First-principles data

Within vdW-DF, CoAgSn2 (P-3m1) (remark: without LO-TO splitting) is found to have a highest zone-center phonon of 181 cm-1.
Within mTASK, ScSb3Se4Te2 (Cm, monoclinic) (ε_[010] = -1%, uniaxial) is found to have an electron effective mass of 0.33 m_e.
Experiment gives PdTi (Pm-3m) a volume of 16.08 Å³/atom (diffraction). Within MACE-MPA-0 (machine-learned potential), B2 PdTi (Pm-3m, cubic) is found to have a volume of 16 Å³/atom.
ZnCd2S2Te (P3m1, trigonal) was studied in DFT (LDA), where its volume equals 25 Å³/atom.
Measurements on unstrained SnO (P4/nmm) find a volume of 17.46 Å³/atom (diffraction). α-SnO (P4/nmm) (-2.4% uniaxial strain along [110]) was studied in DFT (LDA), where its volume equals 16 Å³/atom.
NiV4InSe8 (F-43m, cubic) was studied in DFT-PBEsol, where its density of states within about 0.4 eV of the Fermi level equals 0.490 states/eV per atom, its spin polarisation near the Fermi level equals -18.39 %, its shear modulus (Hill average) equals 35.32 GPa, its Young's modulus (Hill average) equals 94.44 GPa, its elastic constant C11 equals 136.8 GPa and its elastic constant C12 equals 76.25 GPa.
Ni2Nb (Immm, orthorhombic) was studied in DFT-PBEsol, where its formation energy equals -0.3 eV/atom.
Ag6Pd (R-3m, rhombohedral) was studied in DFT-PBEsol, where its lattice constant a equals 4.525 Å, its lattice constant c equals 19.41 Å, its density equals 10.91 g/cm³ and its mean distance to the nearest neighbour equals 2.753 Å.